First-principles data

We ran PBEsol on orthorhombic AsO$_6$Pb$_2$V [Pmm2] (on the lattice of Pb2AsTaO6) and found that its computed band gap is 0.00 eV.

We ran HSE06@PBE on tetragonal SSeZn$_2$ [P-4m2] and found that its computed band gap is 2.53 eV.

When orthorhombic GeSc$_2$Se$_2$Te$_2$ [Imm2] is calculated with r2SCANh, the computed band gap is 1.00 eV.

We ran HSE03 on TiSiO4 [Cmmm] (-0.75% biaxial strain in the (010) plane) and found that its computed band gap is 2.40 eV.

We ran PBE on monoclinic Cr$_2$MoN$_4$Ti [P2/m] and found that its computed band gap is 0.00 eV.

In the lab, AlAs (F-43m) shows a band gap of 2.2 eV (298 K). We ran GW (G0W0 from PBE) on wurtzite aluminium arsenide and found that its computed band gap is 2.39 eV.

In experiments on CdTiO3 (Pnma), the band gap is 2.8 eV (powder, diffuse reflectance). When rhombohedral cadmium metatitanate (CdTiO$_3$) [R3c] is calculated with GW (G0W0 from PBE), the computed band gap is 3.72 eV.

We ran r2SCAN on rhombohedral silver(I) orthoborate (Ag$_3$BO$_3$) [R32] (-1.2% uniaxial strain along [0001]) and found that its computed band gap is 0.00 eV.

We ran LDA on tetragonal C$_3$Ge$_2$Si$_5$ [I-4m2] (+1.2% uniaxial strain along [001]) and found that its computed band gap is 0.00 eV.

When AlSb (phase not stated) is measured, the band gap is 1.6 eV (indirect, conduction minimum at X). We ran optB88-vdW on NaCl-type aluminium antimonide and found that its computed band gap is 0.00 eV.

Experiment gives unstrained ZrSiO4 (body-centred tetragonal, I41/amd) a band gap of 6.5 eV (approximate experimental value). We ran PBE on zircon (ZrSiO$_4$) (+0.5% biaxial strain in the (100) plane) and found that its computed band gap is 4.59 eV.

When orthorhombic As$_2$GaPSb$_2$ [Imm2] is calculated with PBEsol, the computed band gap is 0.00 eV.